First-principles data

LiGaSe2 (P-4m2) was studied in r2SCAN, where its volume equals 23.0 Å³ per atom. Experiment gives LiGaSe2 (Pna21) a volume of 22.98 Å³/atom (diffraction). Pd6SiC2 (P-6) was studied in PBEsol, where its formation energy equals 0.18 eV per atom. Within PBEsol, ZnN6 (C2) (-2% biaxial strain parallel to (001)) is found to have a hole mass (harmonic mean over directions) of 1.631 m_e, an energy relative to the unstrained cell of 2.121 meV/atom and a mean in-plane stress, positive in tension of -0.955 GPa. CoMo2Si2 (C2/m) was studied in r2SCAN, where its density of states within about 0.2 eV of the Fermi level equals 0.630 states/eV per atom. BaPb2Te3 (P-3m1) was studied in vdW-DF2, where its formation energy equals -1.00 eV per atom. Within LDA, Mg2RhCuO6 (R3) is found to have a density of states within about 0.2 eV of the Fermi level of 0.649 states/eV per atom. Within r2SCAN, MgTiTe2 (P63/mmc) is found to have a formation energy of -0.74 eV per atom. Gd2MoO6 (I-42m) (at p = 4 GPa) was studied in PBEsol, where its magnetic moment equals 1.56 μB per atom. Within optB88-vdW, Ba6Ni5O15 (R32) (remark: doubtful: it includes the strain energy of another functional's geometry) is found to have a formation energy of -2.15 eV per atom. Within LAK, HfWSi2C4 (P3m1) (P3m1 chemical order, 30% hetero-pairs) (remark: doubtful: it includes the strain energy of another functional's geometry) is found to have an energy relative to the P3m1 order with 20% unlike pairs of 21.34 meV/atom. Zr6CO2 (P-31m) was studied in r2SCAN, where its volume equals 16.3 Å³ per atom. Within PBEsol, Hf5TaAg2 (P-4m2) (+1.2% uniaxial strain along [001]) is found to have a volume of 19.5 Å³ per atom. LiHfRhPb (F-43m) was studied in HSE06, where its formation energy equals -0.65 eV per atom. Within PBEsol+DMFT, AgCo4 (I4/m) (+3% biaxial strain parallel to (001)) is found to have a largest lasting moment of a d shell in the paramagnet of 1.049 μB, a largest instantaneous moment of a d shell of 1.685 μB and a mass enhancement of the quasiparticles of 2.937. α-TeVO4 (P21/c) (+1.5% biaxial strain parallel to (100)) was studied in HSEsol, where its computed band gap equals 2.44 eV. BeMgO2 (I-42d) was studied in r2SCAN, where its shear modulus (Hill average) equals 75.58 GPa, its Young's modulus (Hill average) equals 196.7 GPa, its elastic constant C11 equals 265.2 GPa, its elastic constant C12 equals 123.5 GPa and its elastic constant C13 equals 144.3 GPa. Within WC, Ba2Nb5O9 (P4/mmm) (+3% biaxial strain in the (001) plane) is found to have a density of states within about 0.4 eV of the Fermi level of 0.225 states/eV per atom. ZrNb3Os (R3m) was studied in PBEsol, where its computed band gap equals 0.00 eV. Within PET-OMat-S (machine-learned potential), a two-dimensional crystal of ZrSe3 (in-plane εxx = εyy = +1.2%) is found to have an energy relative to the unstrained cell of 2.237 meV/atom and a mean in-plane stress, positive in tension of 1.120 N/m. SnGeS3 (P-31m) was studied in rev-vdW-DF2, where its volume equals 23.0 Å³ per atom. Experimentally, SnGeS3 (P21/c) has a volume of 24.47 Å³/atom (diffraction). Within HSE06, VPtSe3Te (C2/m) is found to have a computed band gap of 0.00 eV. Y4Si2SeS (R3m) was studied in SevenNet-0 (machine-learned potential), where its shear modulus (Hill average) equals 22.69 GPa, its Young's modulus (Hill average) equals 60.48 GPa, its elastic constant C11 equals 77.40 GPa, its elastic constant C12 equals 39.79 GPa, its elastic constant C13 equals 54.54 GPa and its elastic constant C33 equals 107.2 GPa. Zn2HfZrN4 (P2/m) was studied in HISS+SOC, where its computed smallest direct gap equals 3.498 eV, its shear modulus (Hill average) equals 60.12 GPa, its Young's modulus (Hill average) equals 165.2 GPa, its Poisson's ratio (Hill average) equals 0.374, its longitudinal speed of sound in a polycrystal equals 5.919 km/s and its transverse speed of sound in a polycrystal equals 2.654 km/s. Within LDA, LaHfSbO6 (P312) is found to have a lowest optical phonon at the zone centre (negative if imaginary) of 92.44 cm⁻¹.